First-principles data

Compound	Symmetry	Case	experimental value	Method	Remark	Electron affinity χ [eV]
(100) tetragonal Sr$_4$As$_2$O surface	#139	9.7 Å thick layer	-	r2SCAN	-	1.9
Hg2ZnTe3	Imm2	(010) surface, 13.3 Å film	-	r2SCAN	-	4.2
(010) orthorhombic LiC surface	#71	7.2 Å thick layer	-	PBE+D3(BJ)	-	3.6
(010) monoclinic ordered In$_{0.75}$Al$_{0.25}$As surface	#8	6.3 Å thick layer	-	LDA	-	4.9
rhombohedral Zn$_2$PI	#160	2D sheet, 2 monolayers	-	HSE06@PBE	doubtful	3.0
tetragonal PtZnO$_2$	#129	2D sheet, 1 ML	-	HSE06@PBE	-	4.5
AlBN$_2$	-	2D sheet	-	MS2	-	1.8
ZrSnS4	P2/m	sheet, 2 layers	-	revTPSS	-	6.4
Cd3Zn2Se4Te	Cm	(010) surface, 8.6 Å film	-	SCAN	-	4.1
(110) zinc blende GaP surface	-	7.8 Å thick layer	electron affinity 3.74 eV ((110) face, photoemission ionisation energy less the band gap)	r2SCAN	-	4.1
HfSiO4	Cmmm	(010) surface, 6.5 Å film	-	HSE06@PBE	-	4.7
(110) cubic ZrPdSn surface	#216	4.5 Å thick layer	-	PBEsol	-	4.0